Computed values

- aluminium antimonide, (110) in-plane biaxial strain of +1.5%: DFT-PBEsol shear modulus (Hill average) 28.92 GPa, Young's modulus (Hill average) 72.47 GPa, energy relative to the unstrained cell 4.513 meV/atom, mean in-plane stress, positive in tension 1.599 GPa, Poisson's ratio (Hill average) 0.253 [experiment: unstrained AlSb (F-43m): shear modulus 33 GPa (polycrystal, 298 K), Young's modulus 83 GPa (polycrystal, 298 K), Poisson's ratio 0.268 (isotropic average of measured elastic constants)]
- zircon-type lutetium vanadate: PET-OMAD-S (machine-learned potential) volume 12.9 Å³/atom [experiment: volume 12.80 Å³/atom (298 K, diffraction)]
- hawleyite (cadmium monosulfide), +1.2% [111] uniaxial strain: DFT-PBEsol volume 24.9 Å³/atom [experiment: unstrained CdS (F-43m): volume 24.81 Å³/atom (diffraction)]
- hcp elemental magnesium [P6$_3$/mmc], (0001) in-plane biaxial strain of -1.5%: MEAM (force field) energy relative to the unstrained cell 2.621 meV/atom, mean in-plane stress, positive in tension -1.251 GPa
- hexagonal La2O2S [P-3m1], +0.8% biaxial strain in the (0001) plane: LAK hole mass (harmonic mean over directions) 1.860 m_e, energy relative to the unstrained cell 1.254 meV/atom, mean in-plane stress, positive in tension 1.329 GPa
- defect chalcopyrite ZnGa2Se4 [I-4]: DFT-PBEsol elastic constant C33 67.11 GPa, elastic constant C44 36.36 GPa, Poisson's ratio (Hill average) 0.245, longitudinal speed of sound in a polycrystal 3.853 km/s, transverse speed of sound in a polycrystal 2.238 km/s, elastic Debye temperature 258.0 K
- tetragonal strontium tungsten oxide: PET-OMAD-S (machine-learned potential) shear modulus (Hill average) 30.27 GPa, Young's modulus (Hill average) 79.33 GPa, elastic constant C11 117.0 GPa, elastic constant C12 64.11 GPa, elastic constant C13 42.90 GPa, elastic constant C33 100.8 GPa
- theta-TaN [P-6m2], +3% uniaxial strain along [0001]: DFT (r2SCAN) volume 11.0 Å³/atom [experiment: unstrained TaN (P-6m2): volume 10.78 Å³/atom (diffraction)]
- tetragonal GaIn$_2$P$_3$ [I$\bar{4}$m2]: MS2 (remark: doubtful: it includes the strain energy of another functional's geometry) formation energy -0.28 eV/atom
- hexagonal vanadium(II) selenide [P6$_3$/mmc], lattice fixed to that of VP: DFT-PBEsol density of states within about 0.2 eV of the Fermi level 0.665 states/eV per atom, mean Fermi velocity 4.016 10⁵ m/s, Drude plasma energy (mean over directions) 5.009 eV, Drude plasma energy (in the basal plane) 4.516 eV, Drude plasma energy (along c) 5.871 eV, resistivity times mean free path, ρλ (mean over directions) 9.112 10⁻¹⁶ Ω m²
- C15 CaIr$_2$ [Fd$\bar{3}$m], lattice fixed to that of YIr$_2$: optB86b-vdW density of states within about 0.2 eV of the Fermi level 0.979 states/eV per atom
- trigonal CaGaSiH [P3m1], (0001) in-plane biaxial strain of +3%: DFT (r2SCAN) calculated band gap 0.36 eV
- tetragonal HfTaNbN$_3$ [I4mm]: DFT (r2SCAN) density of states within about 0.2 eV of the Fermi level 0.303 states/eV per atom
- gallium mononitride, at p = 12 GPa: HSE06@PBE calculated smallest direct gap 3.657 eV [experiment: GaN (wurtzite, P63mc) at ambient pressure: band gap 3.39 eV (298 K)]
- cubic TaWMo$_2$ [Fm$\bar{3}$m]: DFT (r2SCAN) density of states within about 0.2 eV of the Fermi level 0.432 states/eV per atom, shear modulus (Hill average) 120.5 GPa, Young's modulus (Hill average) 314.6 GPa, elastic constant C11 480.7 GPa, elastic constant C12 164.3 GPa, elastic constant C44 100.3 GPa
- rhombohedral ScCuO$_2$, at p = 2.5 GPa: DFT-PBEsol (remark: without LO-TO splitting) highest zone-center phonon 706 cm-1